Simulation summary

| formula | space group | system | measured | theory | remark | result |
|---|---|---|---|---|---|---|
| Tl₅VO₅ | No. 12 | - | - | r2SCAN | - | largest spin moment on one atom 0.000 μB |
| Ba₂LaRuO₆ | No. 148 | external pressure of 2.5 GPa | Ba2LaRuO6 (P-1) at ambient pressure: ordered moment 1.96 μB (powder, for Ru, neutron diffraction) | PBE | - | largest spin moment on one atom 1.987 μB |
| NiNaF₃ | No. 221 | same cell size and shape as NiHgF₃ | unstrained NiNaF3 (orthorhombic, Pnma): ordered moment 2 μB (for Ni, 4.2 K) | r2SCAN | - | largest spin moment on one atom 1.777 μB |
| Zr3Cr2Ga6 | Pmmn | - | - | PBE | - | largest spin moment on one atom 0.000 μB |
| monoclinic nickel(II) tungstate | - | spins antiparallel between neighbouring (001) planes | NiWO4 (P2/c): ordered moment 2.25 μB (single crystal, for Ni, single-crystal neutron diffraction) | PBE | - | largest spin moment on one atom 1.508 μB; energy relative to the ferromagnetic start -11.98 meV per Ni atom |
| nickel difluoride | No. 136 | same cell size and shape as VF₂ | unstrained NiF2 (tetragonal, P42/mnm): ordered moment 2 μB (for Ni, 23 K) | HSE06 | - | largest spin moment on one atom 1.827 μB |
| lithium iron(III) diphosphate | No. 4 | ferromagnetic order | LiFeP2O7 (P21): ordered moment 4.6 μB (for Fe, at 1.5 K) | AM05 | - | largest spin moment on one atom 4.042 μB |
| Ni₆MoO₁₂ | No. 148 | - | - | r2SCAN | - | largest spin moment on one atom 1.070 μB |
| Mn₃S₂Se | No. 119 | -1.2% biaxial strain parallel to (001) | - | PBE | not the ground state | largest spin moment on one atom 4.354 μB; energy relative to the unstrained cell 1.090 meV/atom; mean in-plane stress, positive in tension -0.510 GPa |
| MgMn₃Cr₄O₁₂ | No. 204 | - | - | PBE+U | - | largest spin moment on one atom 3.960 μB |
| Mg₂V₂Nb₂O₉ | No. 165 | - | - | r2SCAN | - | largest spin moment on one atom 2.450 μB |
| Mn₄P | No. 221 | - | - | HSE06 | not the ground state | largest spin moment on one atom 4.411 μB |